Simulation summary

| compound | symmetry | case | observed | method | remark | result |
|---|---|---|---|---|---|---|
| TaIrO4 | #31 | substitutional vanadium on the Ta site, 1 in 4 | - | GGA-PBEsol | doubtful | DOS near EF (about ±0.4 eV) 0.362 states/eV per atom; net μ_spin per cell 1.62 μ_B; largest on-site spin moment 1.228 μ_B |
| PtPd3Ge2Si2 | #6 | - | - | r²SCAN | - | DOS near EF (about ±0.4 eV) 0.248 states/eV per atom |
| pseudobrookite-type trititanium pentaoxide | - | (001) surface plane, 9.9 Å film | - | r²SCAN | - | total magnetic moment per atom 0.1 μ_B/atom |
| GeO2 | P63/mmc | - | GeO2 (rutile, P42/mnm): band gap 4.68 eV (10 K, optical absorption) | PBEsol0 | - | calculated VBM–CBM gap 5.6 eV |
| B1 zinc monoxide | - | (110) surface plane, 7.5 Å film | ZnO (wurtzite, P63mc): work function 4.08 eV | GGA-PBEsol | - | workfunction 5.0 eV |
| Hf2TiSiO8 | #119 | - | - | GGA-PBEsol | - | highest Γ-point phonon frequency of the simulation cell 962.3 cm^-1; excess enthalpy over a mechanical mixture of I41/amd HfSiO4 and I41/amd HfTiO4 9.638 meV/atom |
| Sn2Si5Ge7 | #44 | - | - | r²SCAN | - | calculated largest eigenvalue gap in the neighborhood of the Fermi level 0.451 eV; calculated E_LUMO − E_HOMO 0.451 eV |
| ScSbSe2Te | #160 | isolated sheet, 1 layer | - | r2SCAN+rVV10 | doubtful | electron affinity 4.8 eV |